First-principles data

ZnNa2Ge2S6 (#9); AM05 (remark: it relaxed far from the starting structure); calculated Eg (direct) 2.34 eV [observed: band gap 3.25 eV]
La4InSbS9 (P41212); r2SCAN+D3; calculated Eg (direct) 2.66 eV [observed: optical gap 2.07 eV]
RbH3Se2O6 (#19); B3LYP; calculated Eg (direct) 6.07 eV [observed: optical gap 4.84 eV (single crystal, 293 K, optical absorption edge)]
VPbO3Cl (#62); RPBE (remark: it relaxed far from the starting structure); calculated Eg (direct) 2.47 eV [observed: band gap 2.25 eV (powder, diffuse reflectance)]
cesium silver antimony chloride double perovskite (#225); r2SCANh; calculated Eg (direct) 3.28 eV
xenotime yttrium phosphate (#141), on the r2SCAN structure; DD-RSH-CAM with spin-orbit coupling; calculated Eg (direct) 10.07 eV [observed: optical gap 8.55 eV (powder, 7 K, exciton peak in VUV luminescence excitation spectrum)]
Th3P4-type hafnium(IV) nitride; r2SCANh; calculated Eg (direct) 1.96 eV [observed: band gap 1.8 eV (cubic Th3P4 type, nearly direct; spectroscopy combined with theory, soft X-ray spectroscopy)]
Ce15B8N25 (#167); HSEsol; calculated Eg (direct) 0.42 eV
Ag2NbS8P2 (#62), on the r2SCAN structure; LAK; calculated Eg (direct) 2.07 eV
EuK2SiSe5 (#14); BEEF-vdW; calculated Eg (direct) 0.36 eV [observed: band gap 2.0 eV (monoclinic)]
Zn2CaN2 (#164), on the r2SCAN structure; DD-RSH-CAM with spin-orbit coupling; calculated Eg (direct) 2.10 eV [observed: band gap 1.9 eV (crystalline Zn2CaN2, powder, 300 K, optical absorption)]
cubic yttrium oxide (#206); PBE; calculated Eg (direct) 4.18 eV [observed: band gap 5.6 eV (cubic)]
witherite (barium carbonate) (#62); rVV10; calculated Eg (direct) 4.22 eV
Bi3O4Cl (#15); rev-vdW-DF2; calculated Eg (direct) 2.40 eV
villiaumite (sodium fluoride); r2SCAN; calculated Eg (direct) 7.28 eV [observed: band gap 11.6 eV (NaCl structure)]
InTlP2Se6 (#2), on the r2SCAN+rVV10 structure; G0W0 from PBE; calculated Eg (direct) 2.43 eV
Li2ZnSnSe4 (Pc); AM05; calculated Eg (direct) 1.62 eV [observed: band gap 2.0 eV (powder, diffuse reflectance)]
HgSb4S8 (#15); optB86b-vdW; calculated Eg (direct) 1.27 eV
trirutile zinc tantalate; HSE06, corrected for spin-orbit coupling; calculated Eg (direct) 4.51 eV [observed: ZnTa2O6 (Pbcn): band gap 4.36 eV]
marcasite-type ruthenium diantimonide (#58); BLYP; calculated Eg (direct) 0.43 eV [observed: smallest direct gap 0.79 eV (orthorhombic marcasite-type, single crystal, along c, infrared reflectivity)]
tetragonal sodium thiophosphate (#114); revTPSS; calculated Eg (direct) 2.45 eV [observed: band gap 4.05 eV (powder, UV-vis diffuse reflectance)]
Tl4Nb2S11 (P-1), on the r2SCAN+rVV10 structure; HSE06; calculated Eg (direct) 1.89 eV
CsScSe2O6 (#62), on the r2SCAN structure; G0W0 from r2SCAN; calculated Eg (direct) 7.20 eV [observed: optical gap 5.2 eV (298 K, UV-vis diffuse reflectance)]
spinel zinc gallate, on the r2SCAN structure; r2SCANh; calculated Eg (direct) 4.34 eV
monazite-type strontium selenate, on the r2SCAN structure; evGW0; calculated Eg (direct) 7.85 eV
tetrapotassium hexaniobate (#33), on the r2SCAN structure; G0W0 from r2SCAN, plus r2SCAN's shift by spin-orbit coupling; calculated Eg (direct) 4.73 eV [observed: band gap 3.3 eV (layered photocatalyst)]
CdCl2 (R-3m); HSE06; calculated Eg (direct) 5.13 eV [observed: band gap 6.4 eV (single crystal, near-normal-incidence reflectance)]
dithallium tritelluride (#9); HSE06; calculated Eg (direct) 1.23 eV [observed: Tl2Te3 (C2/c): band gap 0.7 eV]
rock-salt calcium telluride, on the r2SCAN+rVV10 structure; HISS; calculated Eg (direct) 3.89 eV
CsCeCdSe3 (Cmcm), on the r2SCAN+rVV10 structure; HSE06; calculated Eg (direct) 3.11 eV [observed: band gap 2.4 eV (orthorhombic)]
hexagonal germanium dioxide; rev-vdW-DF2; calculated Eg (direct) 3.29 eV [observed: band gap 6.6 eV (hexagonal, quartz type)]
manganese bismuth telluride (#166); HSEsol; calculated Eg (direct) 1.08 eV [observed: band gap 0.17 eV (single crystal, 30 K, infrared interband onset)]